Simulation summary

Be2Zn2STe3 (Pmm2) by r2SCAN (remark: without LO-TO splitting) => maximum zone-center phonon frequency (no LO-TO splitting) 515 1/cm
MgP4O8 (P-1) by PBEsol (remark: without LO-TO splitting) => maximum zone-center phonon frequency (no LO-TO splitting) 1063 1/cm
K2PdS2 (Immm) by PBEsol (remark: without LO-TO splitting) => maximum zone-center phonon frequency (no LO-TO splitting) 322 1/cm
rock-salt ZnO (Fm-3m), +0.75% uniaxial strain along [001] by PBEsol (remark: without LO-TO splitting) => maximum zone-center phonon frequency (no LO-TO splitting) 246 1/cm; vs lab value: ZnO (P63mc): highest zone-centre phonon = 552 cm⁻¹ (the silent B1 mode, at 10 K, by inelastic neutron scattering, on a single crystal)